Simulation summary

We ran r2SCAN+rVV10 on tetragonal Ca3MgS4 (space group P4/mmm, No. 123) and found that its formation enthalpy is -2.25 eV/atom. We ran r2SCAN+rVV10 on tetragonal tricadmium silicate (Cd3SiO5) (space group P4/nmm, No. 129) and found that its formation enthalpy is -1.94 eV/atom. We ran r2SCAN on triclinic Zn8MnTa15N32 (space group P1, No. 1) and found that its formation enthalpy is -0.93 eV/atom. We ran r2SCAN+U on triclinic Sr16Mn7GeMo8O48 (space group P-1, No. 2) and found that its formation enthalpy is -2.61 eV/atom. When Li4Ge5O12 (space group P-1) is calculated with r2SCAN+rVV10, the formation enthalpy is -2.05 eV/atom. When ZnAlSbTe (space group R3m) is calculated with r2SCANh, the formation enthalpy is -0.46 eV/atom. When rock-salt BaO (space group Fm-3m) is calculated with r2SCAN0, the formation enthalpy is -2.75 eV/atom. As measured, BaO (Fm-3m) has a formation enthalpy of -548 kJ/mol (quoted experimental value). We ran r2SCAN on YIn(AsO4)2 (space group I-4m2) and found that its formation enthalpy is -2.08 eV/atom. We ran r2SCAN on antiperovskite Y3SnC and found that its formation enthalpy is -0.78 eV/atom. We ran r2SCAN on tetragonal SrCu2Ge2 (space group I4/mmm, No. 139) and found that its formation enthalpy is -0.40 eV/atom. We ran BEEF-vdW on PbZrO3 (space group Pbam) and found that its formation enthalpy is -2.51 eV/atom. We ran r2SCAN on NaYIrO4 (space group Pnma) and found that its formation enthalpy is -2.12 eV/atom. We ran r2SCAN+rVV10 on tetragonal Ag2HgSiTe4 (space group I-4, No. 82) and found that its formation enthalpy is -0.10 eV/atom. We ran r2SCAN+rVV10 on orthorhombic CsZnScSe3 (space group Cmcm, No. 63) and found that its formation enthalpy is -1.56 eV/atom. We ran PBEsol on tetragonal Y5S4 (space group I4/m, No. 87) and found that its formation enthalpy is -1.91 eV/atom. When orthorhombic Ho3Cu4Ge4 (space group Immm, No. 71) is calculated with r2SCAN, the formation enthalpy is -0.70 eV/atom.